According to HSE, MgCd2S3 (P-3m1) ((0001) biaxial strain, ε = -0.5%) has a computed Eg^dir of 2.507 eV. According to rMS-RPBEl, Zr2TiNiSi4 (Pm) has a density of states N(E) averaged over approximately EF ± 0.2 eV of 0.463 states/eV per atom. According to GGA-PBEsol, SrV2PdO8 (P-3) has a Debye temperature (elastic) of 356.9 K. At the HSE level, SrNiTeO6 (P312) ((0001) biaxial strain, ε = +2.4%) shows a computed VBM–CBM gap of 3.01 eV. At the GLLB-SC level, CdI2-type silicon disulfide (P-3m1) ((0001) biaxial strain, ε = +3%) shows a computed VBM–CBM gap of 2.44 eV. At the r²SCAN level, CuAgCdSnS4 (I-4) shows an average electron effective mass of 0.08 m₀. At the r²SCAN level, NaCl-type sodium bromide shows a lattice parameter a of 5.948 Å, a ρ of 3.248 g/cc, a mean nearest-neighbour (NN) spacing of 2.974 Å, a shortest bond length from Na to its first coordination sphere of 2.974 Å and a longest Na–neighbour distance in the first coordination sphere of 2.974 Å. Experiment gives it a = 5.96 Å (cubic, single crystal) and a density of 3.203 g/cm³ (cubic, 298 K). According to vdW-DF-cx, RuB2 (Pmmn) (-0.5% biaxial strain in the (100) plane) has a computed VBM–CBM gap of 0.00 eV. Experimentally, unstrained RuB2 (Pmmn) has a band gap of 0 eV (a metal, no gap). According to r²SCAN, Sc3Li2Zn (P4/mmm) has a bulk modulus K of 46 GPa. According to HSE, Zn2GeO4 (Cmmm) (on the lattice of Zn2SnO4) has a lowest optical phonon frequency at Γ (imaginary shown as negative) of -121.0 cm⁻¹. According to HISS, CuGa2AsTe2 (I-4m2) has a mean atomic volume of 25.5 Å^3/atom. At the GGA-PBEsol level, Pt2AgAu (P2/m) (+1% biaxial strain in the (001) plane) (remark: without LO-TO splitting) shows a highest-frequency Γ mode without LO–TO splitting of 196 cm⁻¹. According to DFT-LDA, ScInTe2 (P63/mmc) has a density of states N(E) averaged over approximately EF ± 0.2 eV of 0.185 states/eV per atom, a Hill-averaged shear modulus GH of 26.39 GPa, a Hill-averaged Young's modulus of 65.29 GPa, a C11 of 68.22 GPa, a C12 of 23.20 GPa and a C13 of 27.17 GPa. According to GGA-PBEsol, BaGaSiF (P4/nmm) has a bulk modulus K of 51 GPa. According to rev-vdW-DF2, CuAl (P2/m) has a density of states N(E) averaged over approximately EF ± 0.2 eV of 0.326 states/eV per atom. At the r2SCAN+D3(BJ)-ATM level, AgAlF6 (R-3) (remark: doubtful: a missing or small moment may come from starting with too little spin, or none) shows a density of states N(E) averaged over approximately EF ± 0.2 eV of 1.315 states/eV per atom.